* CuRuTi2 (P4/mmm, tetragonal): DFT (PBEsol) Drude plasma frequency for light polarized along c 4.986 eV, orientation-averaged ρλ product 8.665 10⁻¹⁶ Ω m², in-plane ρλ product 9.167 10⁻¹⁶ Ω m², bulk resistivity × MFP, c direction 7.811 10⁻¹⁶ Ω m², Poisson's ratio νH in the Hill approximation 0.368, aggregate compressional wave velocity VP 5.801 km/s
* Ag2HgO4 (I41/a): r²SCAN+D3(BJ)-ATM (remark: doubtful: it includes the strain energy of another functional's geometry) enthalpy of formation -0.19 eV/atom
* MgB2C2 (Pnnm), at 15 GPa: DSH theoretical VBM–CBM gap 1.88 eV
* rhombohedral KNbO3 (R3m, rhombohedral), +0.75% axial strain in the [1-100] direction: DFT (r2SCAN) (remark: doubtful: the cells may differ in a second way, such as a distortion that only some of them made, so their differences needn't come from the stated change) theoretical direct band gap 3.643 eV
* ScGe2NbO8 (I-4m2): DFT (PBEsol) enthalpy of formation -2.36 eV/atom
* GaNbO4 (F-43m, cubic): MS2 enthalpy of formation -2.22 eV/atom
* ordered Cd0.5Hg0.5TlCl (P-4m2, tetragonal): HSE12 mixing enthalpy with respect to P4/nmm HgTlCl and P4/nmm CdTlCl -4.038 meV per atom
* HgZn8 (I4/mmm, tetragonal): hybrid DFT (HSE06) enthalpy of formation 0.06 eV/atom
* 4H-CSi, -0.5% isotropic strain within the (10-10) plane: PET-MAD-S 1.6 (machine-learned potential) isotropic average of the lattice thermal conductivity tensor at room temperature 416.1 W/(m·K), lattice thermal conductivity perpendicular to the c axis at room temperature 444.9 W/(m·K), c-axis lattice thermal conductivity at room temperature 358.4 W/(m·K), κl,avg (300 K, no isotope scattering) 458.6 W/(m·K) [experiment: CSi (4H, P63mc): thermal conductivity 4.9 W/(cm K) (very high purity, lightly n-type); unstrained CSi (4H, P63mc): thermal conductivity 471 W/(m K) (single crystal, in the basal plane, 300 K, semi-insulating), thermal conductivity 324 W/(m K) (single crystal, along c, 300 K, semi-insulating)]
* CuNb (P4/mmm, tetragonal): DFT-LDA mean atomic volume 14.3 A^3/atom
* Au3RbSi (R3m, rhombohedral), +1% isotropic strain within the (11-20) plane: hybrid DFT (HSE06) theoretical direct band gap 0.308 eV, E(ε) − E(0) 1.318 meV per atom, average in-plane stress (tensile positive) 0.882 GPa
* HfSiTi (P4/nmm, tetragonal): DFT (r2SCAN) phonon-limited in-plane resistivity ρab at room temperature 27.48 μΩ-cm, 300 K lattice-scattering resistivity along c 65.20 μΩ-cm, electron-phonon interaction constant lambda 0.443, mean free path of electrons at room temperature 3.724 nm
* CuMgP (P4/nmm, tetragonal): DFT (r2SCAN) enthalpy of formation -0.49 eV/atom
* N2Sc3 (R-3m, rhombohedral): hybrid DFT (HSE06) mean atomic volume 14.2 A^3/atom
* MoO12Y6 (R-3, rhombohedral), +3% [11-20]/[1-100] shear strain: hybrid DFT (HSE06) theoretical VBM–CBM gap 3.63 eV
* B8 MgTe: DFT (r2SCAN) (remark: without LO-TO splitting) top zone-centre optical mode 309 cm⁻¹
* HfS2 (Pca21, orthorhombic): PBEsol0 theoretical direct band gap 2.936 eV
* CSb2Sc2Y2 (I4/mmm, tetragonal): hybrid DFT (HSE06) DOS within ~0.2 eV of EF 0.774 states/eV per atom
* As4HgSSb4 (R3m, rhombohedral): DFT (PBEsol) enthalpy of formation 0.12 eV/atom
* Ag2PbBr4 (C2/m): MACE-MPA-0 (machine-learned potential) lowest zone-centre optic mode frequency (negative when imaginary) 17.89 cm⁻¹
* Ca2NO3Ta (Cmcm, orthorhombic): DFT (r2SCAN) (remark: doubtful) reciprocal of the direction-averaged inverse hole effective mass 0.471 mₑ
* MgO6RuSi2 (C2/m, monoclinic): DFT (r2SCAN) mean atomic volume 10.6 A^3/atom
* Ag3GaIn2Te6 (C2, monoclinic): DFT (PBEsol) lowest zone-centre optic mode frequency (negative when imaginary) 31.30 cm⁻¹
* CoMg (Pm-3m): DFT (r2SCAN) (remark: doubtful) mean atomic volume 14.1 A^3/atom [experiment: CoMg (Fd-3m): volume 15.57 Å³/atom (diffraction)]
* Al5As6In2Sb (R3m, rhombohedral), -0.75% isotropic strain within the (0001) plane: MACE-MPA-0+D3(BJ) (machine-learned potential) lowest zone-centre optic mode frequency (negative when imaginary) 26.53 cm⁻¹
* CdIn2SnO6 (R3), +3% uniaxial strain along [1-100], other dimensions held: DFT (r2SCAN) (remark: without LO-TO splitting) top zone-centre optical mode 595 cm⁻¹
* ordered Mo0.5W2.5RuCN (C2, monoclinic): DFT-LDA DOS within ~0.4 eV of EF 0.522 states/eV per atom
* Ge2S3Te (Pmn21): rVV10 ρ 4.176 g/cm³, average nearest-neighbor distance 2.403 Å, unit-cell parameter a 3.365 Å, length of lattice vector b 7.050 Å, c lattice constant 12.37 Å, Ge-site bond length averaged over the 6 nearest neighbours 2.696 Å
* Al3MoRu4 (P4/mmm, tetragonal): PET-OMat-S (machine-learned potential) mean atomic volume 13.9 A^3/atom
* Ag2Ti (P4/nmm, tetragonal): DFT (r2SCAN) (remark: doubtful) DOS within ~0.2 eV of EF 0.439 states/eV per atom
* In3LaSc2Te6 (Cm, monoclinic): TM (remark: doubtful: it includes the strain energy of another functional's geometry) mixing enthalpy with respect to R3m ScInTe2 and R3m LaInTe2 13.79 meV per atom
* AgPdSn2 (P4/mmm, tetragonal): DFT (PBEsol) (remark: without LO-TO splitting) top zone-centre optical mode 127 cm⁻¹